Calculated properties

In the lab, KTaN2 (Pbca) shows a band gap of 2.5 eV (powder, diffuse reflectance). tetragonal KTaN2 (space group I-42d, no. 122) was studied in HSE06, where its calculated minimum direct energy gap equals 3.676 eV.
In experiments on unstrained Al4C3 (R-3m), the band gap is 2.3 eV (single crystal, optical absorption). Within rVV10, rhombohedral Al4C3 (space group R-3m) (+1.8% shear strain between [0001] and [11-20]) is found to have a calculated Eg of 1.4 eV.
monoclinic Cu2ZnGeSe3Te (space group Cm, no. 8) (with the lattice vectors of Cu2CdGeSe3Te) was studied in HSEsol (remark: doubtful), where its calculated Eg equals 0.6 eV.
Sn3Si4Ge2C3 (space group Cm) was studied in r2SCAN, where its cell volume per atom equals 19 Å³ per atom.